When magnesium antimonate (P4$_{2}$/mnm) (+3% biaxial strain parallel to (001)) is calculated with PBE0@PBE, the calculated band gap E$_{g}$ is 3.2 eV. When unstrained MgSb2O6 (P42/mnm) is measured, the optical gap is 4.3 eV (powder, optical).
When Cd$_{3}$Pb$_{2}$Se$_{4}$Te (Cm) is calculated with revPBE, the calculated lowest direct bandgap is 1.245 eV.
We ran PBEsol on GeHfN$_{8}$Si$_{4}$ (I$\bar{4}$) (under uniaxial strain of +0.5% in the [001] direction) and found that its volume per atom is 11 Å³/atom.
We ran PBEsol on SiSn (I$\bar{4}$m2) and found that its volume per atom is 21 Å³/atom.